Computed values

## AuNa₂As [Cmcm]
DFT (r2SCAN) results
calculated bandgap energy: 0.58 eV

## MgSb2Te4 [R-3m]
hybrid DFT (HSE06) results
calculated bandgap energy: 0.94 eV

## HgMgTe₂ [R3m]
HSEsol results
calculated bandgap energy: 0.98 eV

## ZrNF [P21/c]
r2SCAN+rVV10 results
calculated bandgap energy: 2.57 eV

## CuSrLi [Pnma]
DFT (r2SCAN) results
calculated bandgap energy: 0.00 eV

## Pb₂O₅Se [C2/m]
DFT (r2SCAN) results
calculated bandgap energy: 2.94 eV

## InZnAgSe₃ [Cm]
hybrid DFT (HSE06) results
calculated bandgap energy: 0.91 eV

## double perovskite TaScBa₂O₆
hybrid DFT (HSE06) results
calculated bandgap energy: 4.68 eV
observed: band gap 4.66 eV (powder, diffuse reflectance)

## Sr3SbBr3 [Pm-3m]
hybrid DFT (HSE06) results
calculated bandgap energy: 2.24 eV

## SnK₂Te₅ [I4/mcm]
hybrid DFT (HSE06) results
calculated bandgap energy: 1.03 eV

## Ti2Te [C2/m]
DFT (r2SCAN) results
calculated bandgap energy: 0.00 eV

## CaSrP₂ [P6̄2m]
hybrid DFT (HSE06) results
calculated bandgap energy: 1.14 eV

## GaSc₈S₄ [I4/m]
DFT (r2SCAN) results
calculated bandgap energy: 0.00 eV

## RhSm [Pm3̄m]
DFT (r2SCAN) results
remark: 4f levels left out
calculated bandgap energy: 0.00 eV

## InCuLu [P6̄2m]
r2SCAN+rVV10 results
calculated bandgap energy: 0.00 eV

## ZnCd₃Se₄ [I4̄2m]
r2SCAN+rVV10 results
calculated bandgap energy: 1.17 eV

## Ti₃MnSr₄O₁₂ [Im3̄m]
r2SCAN+U results
calculated bandgap energy: 1.95 eV

## AgCuSnTe3 [P21/m]
hybrid DFT (HSE06) results
calculated bandgap energy: 0.00 eV

## chalcopyrite CdSiSb₂
DD-RSH-CAM with spin-orbit coupling results
calculated bandgap energy: 0.80 eV

## BiCdSrH [P4/nmm]
hybrid DFT (HSE06) results
calculated bandgap energy: 0.95 eV

## monoclinic strontium metaniobate
G0W0 with spin-orbit coupling results
calculated bandgap energy: 5.00 eV
observed: band gap 4.18 eV (powder, UV-vis diffuse reflectance absorption edge)

## CrErO₄ [I4₁/a]
r2SCAN+U results
remark: 4f levels left out
calculated bandgap energy: 0.51 eV

## IrHf₃N [Cmcm]
DFT (r2SCAN) results
calculated bandgap energy: 0.00 eV

## PtRh₄Sr₂B₄ [Fmmm]
DFT (r2SCAN) results
calculated bandgap energy: 0.00 eV